Benchmark for Li2P2S6 (C2/m)

Volume: calculated: r2SCAN+D4 20.54 Å³/atom; PBE 21.97 Å³/atom; r²SCAN 21.25 Å³/atom; PET-OMat-S (machine-learned potential) 21.82 Å³/atom; MACE-MPA-0 (machine-learned potential) 22.14 Å³/atom; SevenNet-l3i5+D3(BJ) (machine-learned potential) 19.52 Å³/atom; r2SCAN+rVV10 20.42 Å³/atom | experiment: 20.67 Å³/atom (diffraction)